K2MnI2Cl4 (I4/mmm) / DFT (LDA) (remark: doubtful: it includes the strain energy of another functional's geometry) / enthalpy of formation: -1.39 eV per atom
BCa3O3P (P63/mmc), P_i⁰, 48-atom cell, from the pure elements / MACE-MPA-0 (machine-learned potential) / ΔEf: 0.74 eV
Y-Zn-Al compound Y2ZnAl (Amm2), Y_i⁰, 24-atom cell, from the pure elements / DFT-r2SCAN / ΔEf: 2.28 eV
Ag3AsO8PSc (Cm) / HSE12s (remark: doubtful: it includes the strain energy of another functional's geometry) / ΔE_mix vs. C2/m ScAg3As2O8 and C2/m ScAg3P2O8: 3.763 meV/atom
platinum tin selenide (PtSnSe) (Pca21), (100) surface, 6.3 Å film / DFT-PBEsol / mean distance to the closest neighbouring atom: 2.470 angstrom / geometric slab thickness excluding atomic radii: 4.666 angstrom / smallest interatomic separation: 2.390 angstrom
Pt3Al (I4/mcm), Sb substituting for Al, 1 in 8 / MACE-MPA-0 (machine-learned potential) / substitution energy E_sub: 1.94 eV
Pd-Au-Ag compound Pd5Au2Ag (Pbam), Li_Ag, 1 in 4 / DFT-HSE06 / electronic density of states near the Fermi level (within about 0.4 eV): 0.560 states/eV per atom
Zr-Os-Ru compound Zr8OsRu (P-1) / PET-OMAD-S (machine-learned potential) / mean atomic volume: 20.0 A^3/atom
Ag3NO3Se (R3c) / SCAN+rVV10 / calculated largest spacing between adjacent energy levels near the Fermi level: 0.826 eV / calculated energy gap between occupied and unoccupied states: 0.826 eV
Ru-Rh-Pt-Al compound RuRhPt2Al4 (P4mm), (110) surface, 4.3 Å film / r2SCAN+SOC / vacuum work function: 4.95 eV
Ni3Sb (Pm-3m) / DFT-r2SCAN / mean atomic volume: 12.6 A^3/atom [lab value: Ni3Sb (Pmmn): volume = 13.02 Å³/atom (diffraction)]
uranium arsenide (U3As4) (I-43d), Sb_As, 1 in 16 / rVV10 (remark: doubtful: it includes the strain energy of another functional's geometry) / substitution energy E_sub: 1.05 eV
C8Si5Ti3 (Cm), P_Si (site 5 of 5), 1 in 10 / DFT-PBEsol / substitution energy E_sub: 0.73 eV
AsOSc2 (R-3m) / r2SCAN+D3(BJ) / enthalpy of formation: -2.21 eV per atom
potassium actinium chloride (KAcCl4) (P4/mmm), Ba_K, 1 in 4 / DFT-r2SCAN / substitution energy E_sub: 0.48 eV
Hf-Ta-Mn compound HfTaMn2 (Fm-3m) / DFT-r2SCAN / magnetic moment per atom: 0.14 Bohr magnetons per atom
Mg-Y-Cu compound Mg3YCu8 (Cm) / r2SCAN+SOC / electronic density of states near the Fermi level (within about 0.4 eV): 0.443 states/eV per atom
Cu2CoSnSe4 (I-42m), Ge substituting for Sn, 1 in 4 / DFT-r2SCAN / net spin magnetization integrated over the cell: 0.000 μB / largest local spin magnetic moment μ_spin: 2.314 μB
cadmium tin oxide (CdSn3O4) (P21/m), Cd_Sn⁰ (site 2 of 3), 32-atom cell / r2SCAN+rVV10 / average outward displacement of the defect's nearest neighbors: 0.167 angstrom / maximum host-atom displacement Δr_max: 0.455 angstrom
C3P2Ti5 (R-3m) / DFT-r2SCAN / lattice parameter a: 3.172 angstrom / c-axis lattice parameter: 41.62 angstrom
CdGaNO (Pca21), (010) surface, 13.8 Å film / HISS / calculated direct band gap: 2.465 eV
BaAu3Ga2 (P6/mmm) / TM (remark: doubtful) / electronic density of states near the Fermi level (within about 0.4 eV): 0.528 states/eV per atom
Y2IrGa3 (P63/mmc) / DFT-r2SCAN / electronic density of states near the Fermi level (within about 0.4 eV): 0.428 states/eV per atom
hafnium indium nitride (Hf2InN) (P63/mmc), C_i⁰, 32-atom cell, from the pure elements / DFT-r2SCAN / ΔEf: 1.45 eV
scandium indium sulfide (Sc6InS4) (P21/m), Sc_i⁰, 44-atom cell / BEEF-vdW / electronic density of states near the Fermi level (within about 0.4 eV): 0.638 states/eV per atom
Fr3RbCu3Ag (Fmmm) / PET-MAD-S 1.6 (machine-learned potential) / mean atomic volume: 41.1 A^3/atom
Ba-Mg-Ag compound Ba2MgAg2 (P4/mbm) / DFT-HSE06 / electronic density of states near the Fermi level (within about 0.4 eV): 0.617 states/eV per atom
iron aluminum boride (Fe3Al2B2) (Cmmm), (110) surface, 5.7 Å film / DFT-PBEsol / electronic density of states near the Fermi level (within about 0.2 eV): 0.710 states/eV per atom / spin polarization near EF: -29.39 % / largest local spin magnetic moment μ_spin: 2.026 μB
Pd-Ni-Sn compound PdNiSn4 (P21/c), (010) surface, 13.9 Å film / DFT-PBEsol / vacuum work function: 4.18 eV
BHO4Zn2 (P21), Va_B⁰, 32-atom cell, from the pure elements / SOGGA (remark: doubtful: it includes the strain energy of another functional's geometry) / ΔEf: 9.76 eV
zirconium iron nickel silicide (ZrFeNiSi2) (I-4m2) / DFT-HSE06 / electronic density of states near the Fermi level (within about 0.2 eV): 0.320 states/eV per atom
Ir-Pd compound IrPd5 (P-6m2), (11-20) surface, 6.8 Å film / DFT (LDA) / vacuum work function: 5.13 eV